Compound & Space group & System & experiment & Theory & Cell volume per atom [Å³ per atom] \\
\hline
ordered Ga0.25Al0.75Sb0.25P0.25As0.5 & #44 & Imm2 order with 50% unlike pairs & - & GFN1-xTB (tight binding) & 22.5 \\
HgMgCd4Se4Te2 & #25 & at 6 GPa & - & optB88-vdW & 28.6 \\
La2Pd2Tl & P4/mbm & - & - & r²SCAN & 25.1 \\
SnAuSb & #215 & - & - & PET-MAD-S 1.6 (machine-learned potential) & 26.0 \\
Ti2W3Ta3 & #71 & at 8 GPa & - & PBEsol & 15.9 \\
Sr6Pt2Au & P-31m & -1.2% biaxial strain in the (0001) plane & - & PBEsol & 37.0 \\
Al3Co2Cu & #139 & - & - & PET-OMAD-S (machine-learned potential) & 11.7 \\
rhombohedral lanthanum aluminate & #167 & +2% biaxial strain in the (10-10) plane & unstrained LaAlO3 (R-3c): volume 10.85 Å³/atom (diffraction) & PBEsol & 11.1 \\